First-principles data

compound  space group  method  result  lab value
Ni2HfScSb2  I-42d  DFT (r2SCAN)  number of 3d electrons per scandium atom in filled states 2.0; DOS-weighted average of E − E_F over occupied Sc 3d states -3.11 eV; number of 5d electrons per hafnium atom in filled states 3.2; DOS-weighted average of E − E_F over occupied Hf 5d states -3.63 eV; number of 3d electrons per nickel atom in filled states 8.9; DOS-weighted average of E − E_F over occupied Ni 3d states -3.14 eV  -
Rh7Ba3B2  R-3m  DFT (r2SCAN)  theoretical bandgap 0.00 eV  -
Bi2Ca4O  P21/m  r²SCAN+rVV10  theoretical smallest same-k valence-to-conduction gap with SOC 0.15 eV  -
Al2AgLa3  P4/mmm  DFT (r2SCAN)  unscreened free-electron (Drude) plasma energy 3.30 eV; lowest plasmon energy 11.63 eV; LSPR quality factor −ε′/ε″ (λ = 633 nm) 0.42; solar absorptance of an opaque sample 39 %; visible light transmittance of a 10 nm film 22 %; hyperbolic window width 0.00 eV  -
Na3Tl2I5  R-3m  r²SCAN+rVV10  electron DOS mass m_de 1.4 m₀; effective density of states in the conduction band at 300 K 4.2e+19 cm^-3; energy separation between the two lowest conduction bands 0.31 eV; hole effective mass 0.84 m₀; valence-band density-of-states effective mass 1.0 m₀; hole effective density of states (Nv) at 300 K 2.6e+19 cm^-3  -
Y2CeRb3S6  C2/m  hybrid DFT (HSE06)  theoretical bandgap 2.95 eV  -
LuRbTe4  P4/nbm  r²SCAN+rVV10  average volume per atom 34.2 Å³/atom  -
AlFeHf  Amm2  DFT (r2SCAN)  worst-axis resistivity scaling figure of merit ρ_0 × λ 63.5 ×10⁻¹⁶ Ω m²  -
Ba7MnFe6F34  C2/m  r²SCAN+U  C46 -0.6 GPa  -
Zn4Ni2Y  P42/mnm  DFT (r2SCAN)  average volume per atom 14.9 Å³/atom  -
MoTiMnO6  P42nm  r²SCAN+U  hole effective density of states (Nv) at 300 K 3.5e+20 cm^-3; splitting between the top valence band and the next same-spin band 0.00 eV; energy distance to the opposite-spin VBM 0.82 eV  -
V6Li2O13  C2/m  r²SCAN+U  average volume per atom 11.1 Å³/atom  volume = 11.09 Å³/atom (293 K, diffraction)
La3RhGa3Sn2  P-62m  DFT (r2SCAN)  number of 5p electrons per tin atom in filled states 2.7; DOS-weighted average of E − E_F over occupied Sn 5p states -2.05 eV  -
Ag6BaAs2  P4/mmm  DFT (r2SCAN)  minimum Ag–As interatomic distance 2.66 Å; closest Ag–Ag contact distance 2.87 Å; minimum Ba–As interatomic distance 3.49 Å  -
Fe4ZrHf3  P4/mmm  DFT (r2SCAN)  formation enthalpy -0.10 eV atom⁻¹  -
ZrRb2Si3O9  P63/m  DFT (r2SCAN)  formation enthalpy -3.07 eV atom⁻¹  -